First-principles data

W$_{2}$RuAl$_{3}$ (R$\bar{3}$m, No. 166) by SevenNet-0 (machine-learned potential) -> bulk modulus 194 GPa
VMnPd$_{6}$ (P4/mmm, No. 123) by PBEsol+SOC -> density of states within about 0.2 eV of the Fermi level 0.622 states/eV per atom, largest spin moment on one atom 3.861 μB, largest orbital moment on one atom, in size 0.013 μB
UPt$_{2}$Sn (P6$_{3}$/mmc, No. 194), +2.4% biaxial strain parallel to (0001), zero out-of-plane strain by HSE06 hybrid DFT -> density of states within about 0.2 eV of the Fermi level 0.625 states/eV per atom, spin polarisation near the Fermi level 8.57 %, largest spin moment on one atom 1.998 μB
Xe (Fm-3m) by HSE06+D3 -> calculated band gap 7.38 eV; vs measured: Xe (solid, Fm-3m): band gap = 9.33 eV
In$_{2}$Al$_{3}$N$_{3}$P$_{2}$ (R3m, No. 160), uniaxially strained by +3% along [0001] by r2SCAN meta-GGA -> mean transverse strain -0.736 %
GeSi$_{5}$ (P3m1, No. 156), uniaxially strained by +1.2% along [11$\bar{2}$0] by B3LYP -> calculated band gap 1.41 eV
C$_{16}$H$_{4}$Cl$_{4}$N$_{4}$ (P$\bar{1}$, No. 2), at a pressure of 1.5 GPa by r²SCAN+D3(BJ) -> volume 11.3 Å³/atom; vs measured: C16H4Cl4N4 (P-1) at ambient pressure: volume = 12.89 Å³/atom (296 K, diffraction)
Al$_{4}$PAsSb$_{2}$ (I$\bar{4}$2m, No. 121) by r2SCAN meta-GGA -> volume 25.3 Å³/atom
CBrN (P4/nmm), at 0.5 GPa by vdW-DF3-opt1 -> lowest optical phonon at the zone centre (negative if imaginary) 72.13 cm⁻¹
SiF$_{4}$ (I$\bar{4}$3m, No. 217) by vdW-DF2 -> shear modulus (Hill average) 5.29 GPa, Young's modulus (Hill average) 13.94 GPa, elastic constant C11 14.47 GPa, elastic constant C12 11.84 GPa, elastic constant C44 12.05 GPa
C$_{12}$H$_{8}$N$_{2}$Te$_{4}$ (P$\bar{1}$, No. 2), at a pressure of 2 GPa by rVV10 -> volume 12.1 Å³/atom
MnFeCo$_{6}$ (I4/mmm, No. 139) by PET-OMat-S (machine-learned potential) -> energy relative to the Cmmm order -1.877 meV/atom